Simulation summary

compound  symmetry  case  method  result  observed
C$_3$Ti$_2$Zr  I4/mmm  -  DFT (PBEsol)  ΔH$_f$ -0.8 eV per atom  -
RbCeOSe  Pmm2  -  DFT (PBEsol)  Voigt-Reuss-Hill Poisson ratio ν$_{VRH}$ 0.335; polycrystalline longitudinal elastic wave velocity v$_l$ 3.128 km s⁻¹; shear sound speed (polycrystalline) 1.558 km s⁻¹; Θ$_D$ (elastic) 166.6 K  -
BiPtSb  R3  -  DFT (r2SCAN)  cell volume per atom 24 Å³ per atom  -
Ga2PAs  P3m1  -  PBE0@PBE  calculated VBM–CBM gap 2.3 eV  GaP0.5As0.5 (alloy, F-43m): band gap 2.05 eV
B2 RuTi  Pm$\bar{3}$m  at p = 6 GPa  DFT (PBEsol)  cell volume per atom 14 Å³ per atom  RuTi (Pm-3m) at ambient pressure: volume 14.47 Å³/atom (diffraction)
MoN$_2$Zr  P$\bar{6}$m2  -  PET-OMat-S (machine-learned potential)  wavenumber of the lowest-lying optical phonon at the Brillouin zone centre (negative if imaginary) 147.8 cm⁻¹  -
BGaS$_2$  P$\bar{6}$m2  -  rev-vdW-DF2  hole effective mass (harmonic mean over directions) 0.790 m_0  -
lead(II) titanate  Pm$\bar{3}$m  lattice fixed to that of PbHfO$_3$  DFT (LDA)  calculated VBM–CBM gap 1.7 eV  -
Cd3Hg3Zn2Se8  Cmm2  -  DFT (PBEsol)  lattice parameter a 8.466 Å; unit cell dimension b 8.467 Å; lattice parameter c 11.97 Å; ρ 6.587 g/cm^3; mean NN distance 2.526 Å  -
CdPbS$_2$  Cm  -  rev-vdW-DF2  cell volume per atom 24 Å³ per atom  -
boron nitride  Fmm2  -  GW (G0W0 from PBE)  calculated VBM–CBM gap 4.9 eV  BN (hexagonal layered, P63/mmc): band gap 6.08 eV (two-photon excitation spectroscopy)
BaCaCu$_4$O$_4$  I$\bar{4}$m2  -  revPBE  calculated VBM–CBM gap 1.6 eV  -
Ga$_4$S$_3$Te$_3$  Immm  -  DFT (LDA)  ρ 5.987 g/cm^3; mean NN distance 2.603 Å; lattice parameter a 3.726 Å; unit cell dimension b 5.604 Å; lattice parameter c 20.14 Å; mean bond length between the Ga site and its 6 nearest neighbours 2.738 Å  -
C$_3$HfTa$_2$  Immm  -  DFT (r2SCAN)  electronic DOS in a window of about ±0.2 eV centered on the Fermi energy 0.262 states/eV per atom  -
indium metal  I4$_1$/amd  -  PET-MAD-S 1.6 (machine-learned potential)  cell volume per atom 27 Å³ per atom  In (I4/mmm): volume 26.02 Å³/atom (diffraction)
CHf$_2$N$_3$Ti$_2$  Pmm2  -  DFT (PBE)  electronic DOS in a window of about ±0.2 eV centered on the Fermi energy 0.370 states/eV per atom  -
Al$_3$Co$_2$Ni$_2$  R$\bar{3}$m  (0001) in-plane biaxial strain of -1.2%  DFT (PBE)  magnetization M 0.4 μB/atom  -
S$_8$SnTiZr$_2$  C2/m  C2/m-ordered, unlike-pair fraction 33%  DFT (PBE)  ρ 3.615 g/cm^3; mean NN distance 2.505 Å; lattice parameter a 12.87 Å; unit cell dimension b 7.402 Å; lattice parameter c 12.50 Å; conventional unit-cell parameter β 110.8 degrees  -
GaInO$_3$  P6$_3$/mmc  -  MACE-MPA-0 (machine-learned potential)  cell volume per atom 12 Å³ per atom  volume 11.42 Å³/atom (diffraction)
CdMgS$_2$  Cm  -  mBJ  calculated smallest valence-to-conduction band gap at the same k-point 3.555 eV  -
Bi$_2$SbScSe$_6$  R3m  -  PBE+D3(BJ)  effective mass of electrons 0.20 m_0  -
PtSe$_3$TeZn$_3$  P4/mmm  -  PET-OMat-S (machine-learned potential)  cell volume per atom 20 Å³ per atom  -
scandium orthotantalate  P$\bar{4}$m2  at p = 10 GPa  DFT (PBE)  hole effective mass (harmonic mean over directions) 1.089 m_0  -
BaO$_2$SV  Pmm2  magnetic moments reversed on every other (100) plane  DFT (PBEsol)  calculated VBM–CBM gap 0.0 eV  -
Ga$_8$Gd$_4$Mn$_3$Sn$_8$  P4/mmm  -  PBE+U  ΔH$_f$ -0.3 eV per atom  -
tetragonal As2O2BrI  P4mm  -  PBE+D3  effective mass of electrons 0.28 m_0  -
Cs2PbHgBr6  P4/mmm  at 1.5 GPa  SevenNet-0 (machine-learned potential)  cell volume per atom 38 Å³ per atom  -
N$_3$VW$_2$  R32  (0001) in-plane biaxial strain of -2.4%  DFT (LDA)  electronic DOS in a window of about ±0.4 eV centered on the Fermi energy 0.452 states/eV per atom; strain-induced change in total energy 29.36 meV per atom; mean in-plane stress (negative in compression) -21.54 GPa  -
Ba$_2$O$_6$RuSn  P4/mmm  -  DFT (PBEsol)  calculated VBM–CBM gap 0.0 eV  -
Ge$_5$N$_8$Sn  R$\bar{3}$m  uniaxial strain ε = -1% along [1$\bar{1}$00]  DFT (PBE)  average strain perpendicular to the loading direction 0.211 %  -
β-tritin tetranitride  -  -  hybrid DFT (HSE06)  calculated VBM–CBM gap 1.4 eV  Sn3N4 (γ, spinel, Fd-3m): band gap 1.6 eV (direct, approximate)
ZnSiH6  Imma  -  DFT (PBE)  cell volume per atom 12 Å³ per atom  -